Compound; Symmetry; System; Functional; Remark; Result; experimental value
trigonal Cd4Hg2S5Se; P3m1; +4.5% biaxial (11-20) strain at constant perpendicular cell length; PET-OMAD-S+D3(BJ) (machine-learned potential); -; "energy difference ΔE with respect to the unstrained lattice 39.45 meV/atom; mean in-plane normal stress in the tension-positive convention 5.185 GPa"; -
orthorhombic Co3Fe5Ni2; Cmmm; -; r²SCAN; -; heat of formation -0.12 eV per atom; -
FePtAuNi; Pmmm; at 4 GPa; EAM (force field); -; average volume per atom 13.1 A^3/atom; -
trigonal Co2Cu; P-3m1; -; GGA-PBEsol; -; "(ρλ)_ab 6.432 10⁻¹⁶ Ω m²; product of resistivity and electron mean free path along the c direction 9.202 10⁻¹⁶ Ω m²"; -
orthorhombic GaN3ScY; Imm2; -; SCAN; -; hole effective mass (harmonic mean over directions) 0.475 m₀; -
BiSbSe3; -; nanosheet; PBE+D3(BJ); doubtful; electron affinity χ 4.89 eV; -
monoclinic GeN8Si2Sn3; Pm; -; GGA-PBEsol; -; "a 7.983 Å; lattice constant b 3.192 Å; c-axis lattice parameter 8.047 Å; density 5.368 g cm⁻³; mean nearest-neighbour distance 1.862 Å; interaxial angle β in the conventional cell 115.8 °"; -
InGa3Al2N6; Cm; -; r²SCAN; -; average volume per atom 11.7 A^3/atom; -
monoclinic FeS2Se2Zr2; Cm; -; GGA-PBEsol; doubtful: it includes the strain energy of another functional's geometry; heat of formation -1.24 eV per atom; -
MnS; P63/mmc; -; GGA-PBEsol; -; "average Fermi velocity 2.718 10⁵ m/s; largest on-site spin moment 3.028 μ_B"; MnS (α, Fm-3m): ordered moment 5 μB (for Mn, 4.2 K)
cubic VO2 (vanadium dioxide); Fm-3m; -; GGA-PBEsol; -; average volume per atom 8.6 A^3/atom; VO2 (P21/c): volume 9.79 Å³/atom (diffraction)
InS; P63/mmc; started as P63/mmc; HSE; -; computed lowest direct band-gap energy E_dir 1.625 eV; InS (Pnnm): smallest direct gap 2.44 eV (single crystal, 300 K, optical measurements)